Calculated properties

When the barium niobium oxide BaNbO3 in Pm-3m, No. 221 (at p = 20 GPa) is calculated with PBEsol+SOC, the calculated band gap is 0.00 eV.
Experimentally, unstrained MnS2 (Pa-3) has a volume of 18.76 Å³/atom (diffraction). We ran SevenNet-l3i5 (machine-learned potential) on MnS2 in Pnnm (+0.75% uniaxial strain along [100]) and found that its volume per atom is 14.2 Å³/atom.
We ran PBEsol on the yttrium indium aluminum nitride YInAlN3 in P2_1, No. 4 (+1.2% [100]/[010] shear strain) and found that its calculated band gap is 2.01 eV.
We ran PBE on Rb5MnGe8 in R-3m and found that its lattice parameter a is 6.884 angstrom and its c lattice constant is 34.41 angstrom.
We ran PBE on InGa2Al3P6 in P31m and found that its calculated min. direct gap is 1.553 eV.
We ran rigid-ion Morse (force field) on the magnesium cobalt oxide MgCoO2 in Pmmm, No. 47 and found that its incompressibility is 164 GPa.
When Mg2ScPO2 in I4/mmm, No. 139 (at p = 4 GPa) is calculated with PW91, the mean density of states in a window of roughly ±0.2 eV centred on EF is 0.018 states/eV per atom.
When the Pt-Sn compound PtSn2 in I4/mmm, No. 139 is calculated with rSCAN, the calculated band gap is 0.00 eV.
We ran LDA on the zirconium sulfide ZrS2 in P4_2/nmc, No. 137 and found that its volume per atom is 19.6 Å³/atom.
We ran PET-MAD-S 1.6 (machine-learned potential) on MoSiC2 in R3m and found that its lowest Γ-point phonon frequency excluding acoustic modes (imaginary reported as negative) is 178.3 1/cm.
We ran LDA on a two-dimensional structure of TiPS4 and found that its mean density of states in a window of roughly ±0.2 eV centred on EF is 0.411 states/eV per atom, its DOS spin polarization near EF is 3.48 % and its highest spin moment of any atom is 0.376 μB.
When Ge2InSbTe5 in P-3m1, No. 164 is calculated with LDA (remark: doubtful: it includes the strain energy of another functional's geometry), the formation energy is -0.12 eV atom⁻¹.